Calculated properties

[HSE06@PBE] Al2Ga2P3As (space group Pm), at 1 GPa: theoretical minimum direct band gap = 2.136 eV
[DFT-PBE] Al4HfZrC5 (space group R3m), ε_[11-20] = +1.5%, uniaxial: theoretical band gap = 0.0 eV
[DFT-PBE] FeBrCl, sheet, on the lattice of CuBrCl: work function φ = 5.4 eV
[r2SCAN+rVV10] SnGe7S8 (space group Cm): mean atomic volume = 22 Å³ per atom
[DFT-PBEsol] WMo2Si6 (space group C222), +0.5% biaxial strain in the (010) plane: a = 4.602 Å, b lattice parameter = 7.906 Å, c = 6.614 Å, calculated density = 7.511 g/cm3, ⟨dNN⟩ = 2.562 Å, shortest Si nearest-neighbour distance = 2.552 Å
[DFT-PBEsol] alpha-Ta5Si3 (space group I4/mcm), +1.6% biaxial strain in the (001) plane: strain along the (001) plane normal = -1.180 %
[DFT-PBE] BaLaAuSi3 (space group Amm2): theoretical band gap = 0.0 eV
[HSE06@PBE] carobbiite (KF): theoretical band gap = 8.4 eV; vs measured: band gap 11.0 eV (rock-salt, approximate)
[DFT-PBE] Pb2ZrHfO6 (space group P4mm): E_form = -2.5 eV atom⁻¹
[DFT-PBEsol] Pt2Co2SiGe3 (space group Pm): a = 5.331 Å, b lattice parameter = 3.513 Å, c = 6.013 Å, calculated density = 11.12 g/cm3, ⟨dNN⟩ = 2.345 Å, angle β between the conventional lattice vectors a and c = 90.54 deg
[DFT-HSE06] raspite (PbWO4): theoretical minimum direct band gap = 3.636 eV; vs measured: optical gap 3.75 eV (6 K, exciton band from reflectance with Kramers-Kronig analysis)
[MACE-MPA-0 (machine-learned potential)] Mo3B (space group Cmcm): wavenumber of the lowest-lying optical phonon at the Brillouin zone centre (negative if imaginary) = 91.11 cm^-1
[DFT-r2SCAN] CoPdGe2 (space group P21): electronic density of states near the Fermi level (within about 0.2 eV) = 0.470 states/eV per atom
[DFT-PBEsol] InAlO3 (space group R3m), -2.25% (10-10) biaxial strain: mean atomic volume = 11 Å³ per atom
[HSE06@PBE] LaTaO4 (space group P-4m2): theoretical band gap = 3.9 eV
[PET-OMat-S (machine-learned potential)] NaCl-type NaH, +2% (001) biaxial strain (remark: without LO-TO splitting): highest-frequency Γ mode without LO–TO splitting = 541 cm^-1; vs measured: unstrained NaH (Fm-3m): highest zone-centre phonon 500.3 cm⁻¹ (powder, zone-centre TO phonon)
[PET-OMAD-S (machine-learned potential)] monoclinic Ga2O3, +2% (100) biaxial strain: strain energy per atom = 5.810 meV/atom, mean in-plane stress σ∥ (positive = tensile) = 4.375 GPa
[DFT-r2SCAN] HfSnO4 (space group P-4m2): mean atomic volume = 11 Å³ per atom
[DFT-PBEsol] NiAl2 (space group P-3m1): E_form = -0.3 eV atom⁻¹
[DFT-PBEsol] Ge2ZrTiO6 (space group Pmm2), at 3 GPa: mean atomic volume = 13 Å³ per atom
[DFT-PBE] PtSi (space group P2_13): E_form = -0.5 eV atom⁻¹; vs measured: PtSi (Pnma): formation enthalpy -120 kJ/mol (298.15 K)
[DFT-PBE] ZnSnO3 (space group R3c), -1.2% (0001) biaxial strain: directionally averaged hole effective mass (harmonic mean) = 1.999 m0, strain energy per atom = 3.681 meV/atom, mean in-plane stress σ∥ (positive = tensile) = -3.980 GPa
[rev-vdW-DF2] HfZr2TiO8 (space group C222), shear strain of +3% between the [010] and [100] directions: strain energy per atom = 0.903 meV/atom, shear component of the stress tensor = 0.780 GPa
[MEAM (force field)] L12 Ni3Pt, +0.75% (001) biaxial strain: strain energy per atom = 1.065 meV/atom, mean in-plane stress σ∥ (positive = tensile) = 1.883 GPa